DFT results

Formula & Space group & System & Method & Remark & Result & experimental value \\
\hline
LuPrSn$_{6}$ & P4/mmm & +1.6% (001) biaxial strain & GGA-PBE & - & out-of-plane strain normal to (001) -1.892 % & - \\
Sn$_{3}$PtS$_{7}$Se & R3m & +0.5% strain applied along the [0001] axis & GGA-PBEsol & - & average transverse strain -0.110 % & - \\
NbFe$_{6}$Ge$_{6}$ & P6/mmm & shear strain of +4.5% between the [1$\bar{1}$00] and [0001] directions & GGA-PBE & - & average DOS within approximately ±0.4 eV of the Fermi level 0.867 states/eV per atom; spin polarization around the Fermi energy -23.59 %; largest local spin magnetic moment μ$_{spin}$ 1.978 μB; strain-induced change in total energy 6.198 meV/atom; τ 3.223 GPa & unstrained NbFe6Ge6 (P6/mmm): ordered moment = 2.05 μB (for Fe, 2 K, powder neutron diffraction) \\
SnGeSi$_{6}$ & Amm2 & -0.8% strain applied along the [010] axis & LAK & - & calculated minimum vertical band gap 0.946 eV & - \\
WS2 & - & sheet, +1.5% uniaxial strain along a shortest lattice vector & GGA-PBE & without LO-TO splitting & top zone-centre optical mode 423 cm^-1 & - \\
NiAs-type BaO & - & - & GGA-PBEsol & - & volume per atom 19.9 Å^3/atom & - \\
HfMoN$_{2}$ & P$\bar{6}$m2 & constrained to the HfZrN$_{2}$ lattice & SCAN & doubtful & avg. Fermi velocity v$_{F}$ 3.275 10⁵ m/s & - \\
LaPtAl$_{3}$ & I4mm & - & GGA-PBE & - & ΔE$_{f}$ -0.86 eV/atom & - \\